GGA-PBEsol run on TiW3C2N2 (P3m1, #156), ε_[1-100] = +0.8%, uniaxial finished: volume = 10.1 Å³/atom
LAK run on wurtzite ZnSe (P63mc) finished: volume = 23.8 Å³/atom; vs observed: volume = 22.39 Å³/atom (diffraction)
GGA-PBE run on NdY3Co16B4 (P6/mmm) finished: volume = 12.5 Å³/atom
GGA-PBE run on bcc molybdenum finished: volume = 15.9 Å³/atom; vs observed: volume = 15.58 Å³/atom (diffraction)
r²SCAN run on anatase titanium dioxide, anatase-type starting geometry finished: volume = 11.5 Å³/atom; vs observed: volume = 11.37 Å³/atom (298 K, diffraction)
GGA-PBEsol run on SiGeO4 (I41md), -1% uniaxial strain along [001] finished: volume = 8.6 Å³/atom
PET-MAD-S 1.6 (machine-learned potential) run on ordered Sn0.5Si0.5O2 (Pmma, #51), at 6 GPa finished: volume = 21.0 Å³/atom
GGA-PBEsol run on ordered Zr0.5Ti0.5Si2 (P2/c, #13) finished: volume = 15.1 Å³/atom
LDA run on ordered ZnSe0.8Te0.2 (I-4m2, #119) finished: volume = 22.9 Å³/atom
MACE-MPA-0 (machine-learned potential) run on IrCo4Si10 (I4/mmm, #139) finished: volume = 13.5 Å³/atom
rev-vdW-DF2 run on AlB3N4 (P-6m2, #187), at 2 GPa finished: volume = 9.3 Å³/atom
rev-vdW-DF2 run on FePTe3 (R-3, #148) finished: volume = 23.3 Å³/atom
GGA-PBE run on nickel monosilicide (Pmmn, #59) finished: volume = 11.7 Å³/atom; vs observed: NiSi (Pnma): volume = 12.09 Å³/atom (diffraction)
rigid-ion Morse (force field) run on Mg3Zn4O7 (R3m, #160), ordering with R3m symmetry, 43% of pairs unlike finished: volume = 11.8 Å³/atom
PBE+D3(BJ) run on Ga3SeS2 (C2/m, #12), (010) in-plane biaxial strain of +1.6% finished: volume = 23.2 Å³/atom
GGA-PBEsol run on Sb4N3F3 (C2/m, #12), at 3 GPa finished: volume = 14.5 Å³/atom
SevenNet-0 (machine-learned potential) run on Sn3Ge3Si4 (Imm2), +0.75% uniaxial strain along [010] finished: volume = 25.4 Å³/atom
PET-MAD-S 1.6 (machine-learned potential) run on Sn7C (P-43m) finished: volume = 29.5 Å³/atom
r²SCAN run on Sr2NiTeO6 (I4/m, #87), ε_[001] = -1%, uniaxial (remark: not the ground state) finished: volume = 12.3 Å³/atom; vs observed: unstrained Sr2NiTeO6 (C2/m): volume = 12.34 Å³/atom (diffraction)
GGA-PBEsol run on Ag2InN2I (I-4m2, #119), (001) in-plane biaxial strain of +1.5% finished: volume = 17.5 Å³/atom
optB88-vdW run on LuNbSe4 (P-6m2, #187) finished: volume = 25.0 Å³/atom
WC run on 4H-SiC (P63mc), +1.2% biaxial strain in the (0001) plane finished: volume = 10.6 Å³/atom; vs observed: unstrained SiC (R3m): volume = 10.36 Å³/atom (diffraction)
GGA-PBE run on WZ gallium arsenide finished: volume = 23.8 Å³/atom; vs observed: GaAs (F-43m): volume = 22.59 Å³/atom (diffraction)
GGA-PBEsol run on LaScAl2N4 (R-3m, #166) finished: volume = 11.1 Å³/atom
LAK run on Cd2HgS3 (I-4m2, #119) finished: volume = 27.0 Å³/atom
GGA-PBEsol run on InGa2Al3As6 (Cm, #8) finished: volume = 23.6 Å³/atom
RPBE run on Al2PAs (R3m) finished: volume = 22.7 Å³/atom
PET-MAD-S 1.6 (machine-learned potential) run on In6GaAlN8 (Pm, #6), at 12 GPa finished: volume = 13.4 Å³/atom
GGA-PBEsol run on SrCaCd4Bi4 (P2/m, #10), (001) in-plane biaxial strain of -1.5% finished: volume = 30.1 Å³/atom
r²SCAN run on A15 Mo3Ga, at 4.5 GPa finished: volume = 14.8 Å³/atom; vs observed: Mo3Ga (Pm-3n) at ambient pressure: volume = 15.06 Å³/atom (65 K, diffraction)
PET-MAD-S 1.6 (machine-learned potential) run on GeSb2S4 (I-4m2, #119), at 1 GPa finished: volume = 22.8 Å³/atom
AM05 run on rock-salt HfN (Fm-3m) finished: volume = 11.3 Å³/atom; vs observed: volume = 11.53 Å³/atom (diffraction)